AM05 run on BaMn2As2O (P4/mmm), spins up-up-down finished: calculated energy gap = 0.00 eV
LDA run on Ga4NAs3 (Cm), +0.75% shear strain between [010] and [100] finished: mean density of states in a window of roughly ±0.2 eV centred on EF = 0.052 states/eV per atom
SevenNet-0 (machine-learned potential) run on LuAlB2O6 (R-3) finished: C44 = 71.34 GPa, Poisson's ratio (Voigt–Reuss–Hill average) = 0.280, polycrystalline P-wave velocity = 7.105 km s⁻¹, S-wave velocity of the polycrystalline material = 3.925 km s⁻¹, ΘD (elastic) = 612.3 K
rev-vdW-DF2 run on Hf2TiSe6 (C2/m), +0.5% uniaxial strain along [010] finished: mean density of states in a window of roughly ±0.2 eV centred on EF = 0.154 states/eV per atom, strain-induced change in total energy = 0.138 meV per atom, applied uniaxial stress (σ > 0 for tension) = 0.501 GPa
PBEsol+D3 run on RbLaSe2 (R-3m) finished: C13 = 23.67 GPa, C33 = 59.81 GPa, C44 = 23.27 GPa, Poisson's ratio (Voigt–Reuss–Hill average) = 0.260, polycrystalline P-wave velocity = 3.658 km s⁻¹, S-wave velocity of the polycrystalline material = 2.082 km s⁻¹
LDA run on As (R-3m) finished: CBM effective mass = 0.42 m0
r²SCAN run on alpha-AgSbS2 (C2/c), started as Cc finished: crystal density = 5.043 g/cm3, average nearest-neighbor distance ⟨dNN⟩ = 2.455 Å, a-axis length = 12.78 Å, b-axis lattice constant = 4.617 Å, lattice parameter c = 13.26 Å, cell angle beta (conventional cell) = 98.62 °; vs experiment: density 5.29 g/cm³ (miargyrite, calculated from X-ray cell), a = 12.859, c = 13.227 Å (295 K, powder XRD, on the paper's own axes)
mBEEF run on Mg4Ge3Se5Te2 (R3m), -2% biaxial strain in the (0001) plane finished: CBM effective mass = 0.26 m0
TASK run on HfPtS4 (P1), at 6 GPa finished: hole conductivity effective mass (directional harmonic mean) = 0.640 m0
r²SCAN run on Mo3C (Pnma) finished: ΔEf = 0.02 eV per atom
LDA run on Ni2MnGa (I4/mmm) finished: μ_orb of the most magnetic element = 0.040 μ_B
HSE run on K2UO4 (I4/mmm), +3% biaxial strain in the (100) plane finished: calculated smallest valence-to-conduction band gap at the same k-point = 4.067 eV